Simulation summary

With HSEsol, we obtain for orthorhombic TaRuNiCu in Pmmm a density of states within about 0.4 eV of the Fermi level of 0.238 states/eV per atom.
With PET-OMat-S (machine-learned potential), we obtain for monoclinic PtNiAl₃ in P2₁/m a shear modulus (Hill average) of 74.49 GPa, a Young's modulus (Hill average) of 189.9 GPa, a Poisson's ratio (Hill average) of 0.274, a longitudinal speed of sound in a polycrystal of 5.712 km/s, a transverse speed of sound in a polycrystal of 3.185 km/s and an elastic Debye temperature of 426.8 K.
With r2SCAN meta-GGA, we obtain for trigonal Mg₂B in P-3m1 a formation energy of -0.1 eV per atom.
With DFT (PBEsol), we obtain for monoclinic ordered Co₂Si₀.₇₅Ge₀.₂₅ in Pm a calculated band gap of 0.0 eV.
With r2SCAN+SOC, we obtain for Lu substituting for In in PdIn in Pm-3m (1 in 16) a density of states within about 0.4 eV of the Fermi level of 0.329 states/eV per atom.
With r2SCAN meta-GGA, we obtain for the (010) face of orthorhombic Cs₂PdTe₂ in Immm (16.4 Å slab) a surface energy of 0.3 J/m².
Calculations on the (10-10) face of trigonal Mg₄Rh₂Ag₃ in P-3m1 (7.7 Å slab) with DFT (PBEsol) yield a surface energy of 1.5 J/m².
Calculations on MgAg2SiSSe3 in Cm with r2SCAN meta-GGA yield an electron effective mass of 0.19 electron masses.
Calculations on tetragonal ZnHfN₂ in I-42d with TM yield a calculated widest gap near the Fermi level of 2.139 eV and a calculated gap between filled and empty levels of 2.139 eV.
Calculations on Sb_Mg in tetragonal ordered Mg₀.₄Cd₀.₂Zn₀.₄Te in I-4m2 (1/6 substitution) with DFT (PBEsol) (remark: doubtful: it relaxed to a cell whose proportions differ from the given one's by over 8%) yield a calculated widest gap near the Fermi level of 0.717 eV and a calculated gap between filled and empty levels of 0.103 eV.
Calculations on a thin film exposing the (100) face of Pt₄Ni₄Ga (thickness ≈ 8 Å, indices referred to the ordered cell, Au substituted for the outermost Ni) with MS1 yield a work function of 5.1 eV.
With r2SCAN+D3(BJ), we obtain for Se_Sn (q = 0) (site 1 of 4) in trigonal ZrSn₄S₇Se₃ in P3m1 (45-atom supercell) a mean outward shift of the defect site's first shell of neighbours of -0.020 Å and a largest shift of a host atom of 0.024 Å.
Calculations on tetragonal CoNi₅ in P4/mmm with PBEsol+SOC yield a calculated band gap of 0.0 eV.
With HSE06 hybrid DFT, we obtain for the (001) surface of Ba3CaMg in Cmcm (9.3 Å film) a work function of 2.5 eV.
With r2SCAN+SOC, we obtain for Nb6WCN6 in P3m1 a density of states within about 0.4 eV of the Fermi level of 0.140 states/eV per atom.
With HSE12, we obtain for orthorhombic AgBi₃O₄Br₂ in Amm2 a calculated band gap of 3.4 eV.
With r2SCAN meta-GGA, we obtain for the (10-10) face of trigonal ScAg₂InO₄ in P-3m1 (11.2 Å slab) an electron affinity of 4.4 eV.
Calculations on orthorhombic La₂CuNiRu₂Ge₄ in C222 with BEEF-vdW yield a calculated band gap of 0.0 eV.
Calculations on monoclinic PbGeP₂O₈ in C2/c with r2SCAN meta-GGA yield a lattice constant a of 16.52 Å, a lattice constant b of 5.066 Å and a lattice constant c of 7.979 Å.
With PET-OMat-S (machine-learned potential), we obtain for Sc4ZrAg in P4/mmm a shear modulus (Hill average) of 26.15 GPa, a Young's modulus (Hill average) of 68.94 GPa, an elastic constant C11 of 96.28 GPa, an elastic constant C12 of 37.22 GPa, an elastic constant C13 of 54.58 GPa and an elastic constant C33 of 83.38 GPa.
Calculations on a two-dimensional structure of hexagonal ZrSe₂ in P6₃mc (3-layer) with DFT-LDA (remark: doubtful: the smearing may have much effect on the result) yield an electron affinity of 5.6 eV. In the lab, ZrSe2 (P-3m1) shows an electron affinity of 5.02 eV ((001) face, photoemission threshold minus known band gap).
Calculations on a neutral Ni vacancy in Ir3Ni in Pmmm (32-atom cell, Ir-rich) with r2SCAN meta-GGA yield a formation energy of 1.5 eV.
With optB88-vdW, we obtain for the (100) surface of Ta3W2Mo in P2/m (8.4 Å film) a work function of 4.2 eV.
Calculations on α-TeVO₄ with r2SCAN meta-GGA yield a magnetic moment of 0.2 μB per atom.